DFT results

Calculations on wurtzite aluminum nitride (uniaxial strain ∥ [1-100]: +3%) with DFT (PBEsol) yield a directional harmonic mean hole mass ⟨1/mh*⟩⁻¹ of 0.663 m₀, a strain energy of 9.103 meV per atom and a longitudinal stress in uniaxial tension (+) or compression (−) of 9.461 GPa.

Calculations on tetragonal Mg4SnSi (P4/mmm, tetragonal) with DFT (r2SCAN) (remark: doubtful: it includes the strain energy of another functional's geometry) yield an energy relative to the composition-weighted average of Mg2Si and Mg2Sn in their Fm-3m forms of 21.16 meV per atom.

Calculations on Ca3PCl3 perovskite with DFT (PBEsol) yield a unit-cell parameter a of 5.626 angstrom, a density ρ of 2.402 g/cm3, a mean nearest-neighbour distance of 2.813 angstrom, a shortest bond length from P to its first coordination sphere of 2.813 angstrom and a maximum first-shell bond length around phosphorus of 2.813 angstrom. In the lab, it shows a = 5.683 Å (Mg3NF3 type, powder, X-ray diffraction).

With DFT (r2SCAN), we obtain for CsCl-type TiRu (+3% (110) biaxial strain) an atomic volume of 15 Å³/atom. Experimentally, unstrained TiRu (Pm-3m) has a volume of 14.42 Å³/atom (diffraction).

Calculations on orthorhombic InGaAlAs3 (Imm2, orthorhombic) (at the lattice parameters of InGaAlP3) with DFT (PBE) yield a calculated minimum direct band gap of 0.978 eV.

With DFT (PBEsol), we obtain for rhombohedral Ti2CN (R3m, rhombohedral) a ρ0λ within the basal plane of 12.44 10⁻¹⁶ Ω m² and a ρ0 × λ (∥ c) of 12.54 10⁻¹⁶ Ω m².

Calculations on cubic ruthenium diselenide with GW (G0W0 from PBE) (remark: doubtful: the gap is so narrow that the bands may be crossed or inverted) yield a calculated minimum direct band gap of 0.297 eV.

With GW (G0W0 from PBE), we obtain for Na2Te (Fm-3m) a calculated energy band gap of 3.5 eV.

With LCBOP (force field), we obtain for cubic diamond (carbon) (-1.6% (001) biaxial strain) an atomic volume of 6 Å³/atom. Experiment gives unstrained C (Fd-3m) a volume of 5.67 Å³/atom (diffraction).

With PET-OMAD-S (machine-learned potential), we obtain for InN (Cmc21) a B0 of 129 GPa. Experimentally, InN (wurtzite, P63mc) has a bulk modulus of 125 GPa (X-ray diffraction).

With PET-OMAD-S (machine-learned potential), we obtain for zinc-blende indium phosphide (F-43m, cubic) (at 2 GPa) (remark: without LO-TO splitting) a highest Γ-point phonon frequency of 307 cm^-1. As measured, InP (zincblende, F-43m) at ambient pressure has a highest zone-centre phonon of 308.2 cm⁻¹ (4.2 K, quoted from earlier work).

With DFT (r2SCAN), we obtain for hexagonal TiTaN2 (P-6m2, hexagonal) (at the lattice parameters of HfTaN2) a ρ0λ within the basal plane of 18.72 10⁻¹⁶ Ω m² and a ρ0 × λ (∥ c) of 7.641 10⁻¹⁶ Ω m².

With PET-OMAD-S (machine-learned potential), we obtain for hcp Mg (P63/mmc) (+3% biaxial strain in the (0001) plane, other dimensions held) a strain energy of 10.06 meV per atom and a direction-averaged in-plane stress σip (positive for tension) of 2.226 GPa.

Calculations on BAl2As3 (Imm2) with PET-OMAD-S (machine-learned potential) yield a direction-averaged lattice contribution to the thermal conductivity at room temperature of 53.25 W/(m K) and a directionally averaged lattice thermal conductivity at room temperature without isotope scattering of 53.38 W/(m K).

Calculations on B1 strontium sulfide (-0.75% (001) biaxial strain) with DFT (PBEsol) (remark: doubtful) yield a conduction-band effective mass of 0.40 m₀.

Calculations on trigonal Zn2STe (P3m1, trigonal) (at 0.5 GPa) with PBE0@PBE yield a calculated minimum direct band gap of 1.849 eV.

With DFT (LDA), we obtain for half-Heusler HfPtGe (F-43m, cubic) a directional harmonic mean hole mass ⟨1/mh*⟩⁻¹ of 0.323 m₀, a G_VRH of 67.71 GPa, a Young's modulus (Voigt–Reuss–Hill average) of 179.8 GPa, a single-crystal elastic constant C11 of 238.3 GPa and a single-crystal elastic constant C12 of 141.8 GPa.

With PET-OMat-S (machine-learned potential), we obtain for hcp cadmium (uniaxial strain ∥ [0001]: +0.8%) a strain energy of 0.103 meV per atom and a longitudinal stress in uniaxial tension (+) or compression (−) of 0.166 GPa.

With DFT (r2SCAN), we obtain for trigonal AuCuAl2 (P3m1, trigonal) a ρ0λ within the basal plane of 11.31 10⁻¹⁶ Ω m², a ρ0 × λ (∥ c) of 12.28 10⁻¹⁶ Ω m², an isotropic Poisson ratio (VRH) of 0.389, a vL (polycrystal) of 4.279 km/s, a transverse sound velocity vt of the polycrystalline aggregate of 1.822 km/s and a Debye temperature derived from elastic moduli of 247.4 K.

Calculations on cubic MoNiAl2 (Fm-3m, cubic) with DFT (PBEsol) yield an E_f of -0.2 eV per atom.

With DFT (PBE), we obtain for zinc-blende SiGe (F-43m, cubic) (-1.5% biaxial strain parallel to (001), zero out-of-plane strain) a conduction-band effective mass of 0.27 m₀.

Calculations on tetragonal HfZrN2 (P4/mmm, tetragonal) with DFT (r2SCAN) yield a single-crystal elastic constant C13 of 119.9 GPa, a single-crystal elastic constant C33 of 585.8 GPa, a single-crystal elastic constant C44 of 126.0 GPa, a directionally averaged bare plasma frequency of 9.096 eV, a ħω_p,ab of 9.095 eV and a free-carrier plasma energy in the c direction of 9.100 eV.

Calculations on cubic AgAl3 (Pm-3m, cubic) with DFT (PBEsol) yield a calculated energy band gap of 0.0 eV.

Calculations on 3C-gallium phosphide with PET-OMAD-S (machine-learned potential) yield a direction-averaged lattice contribution to the thermal conductivity at room temperature of 95.45 W/(m K) and a directionally averaged lattice thermal conductivity at room temperature without isotope scattering of 106.3 W/(m K). Experimentally, it has a thermal conductivity of 110 W/(m K) (298 K, undoped).